First-principles data

Crystal  Symmetry  System  Functional  Remark  Result  expt.
MnB2O4F  P32  -  PBE+U  -  lattice constant a 6.852 Å; lattice constant c 6.342 Å  -
GdCr6Ge6  P6/mmm  -  PBE+U  -  formation energy -0.2 eV/atom  -
Th2Zn17-type Sm2Fe15Al2  -  -  PBE  -  lattice constant a 8.407 Å; lattice constant c 12.60 Å  -
ReMoSe4  P-6m2  -  PBE  -  calculated band gap 0.0 eV  -
Ba3HfSn2O9  P4/mmm  -  PBE  doubtful: it includes the strain energy of another functional's geometry  formation energy -2.5 eV/atom  -
ordered W0.5Mo0.5O2  Cm  -  rev-vdW-DF2  -  hole mass (harmonic mean over directions) 0.473 m_e  -
Ga2Al3P2As3  R3m  uniaxial strain ε = +3% along [1-100]  LDA  -  mean electron effective mass 0.12 m_e  -
ordered ZnS0.5Te0.5  P-4m2  -0.75% (110) biaxial strain  PBE  -  hole mass (harmonic mean over directions) 0.232 m_e; energy relative to the unstrained cell 0.711 meV/atom; mean in-plane stress, positive in tension -0.541 GPa  -
Hf2ZrSnO8  Amm2  -  HSE06@PBE  -  calculated smallest direct gap 4.604 eV  -
rock-salt columbium carbide  Fm-3m  -  PBE  -  volume 11 Å³/atom  volume = 11.16 Å³/atom (diffraction)
MoSeTe  -  2D slab  HSE06@PBE  -  ionization energy 5.1 eV  -
Sr2HfZrO6  P4/mmm  -  PBEsol  -  volume 14 Å³/atom  -
ordered WS0.5Se1.5  Pmn21  -  r2SCAN+rVV10  -  volume 20 Å³/atom  -
Hf2ZrNbSi4  Pmm2  -  PBEsol  -  volume 17 Å³/atom  -
Cd2Bi  P6/mmm  -  PBE  -  volume 27 Å³/atom  -
2H-metallic silver  -  uniaxial strain ε = +0.5% along [0001]  PBE  -  calculated band gap 0.0 eV  unstrained Ag (Fm-3m): band gap = 0 eV (a metal, no gap)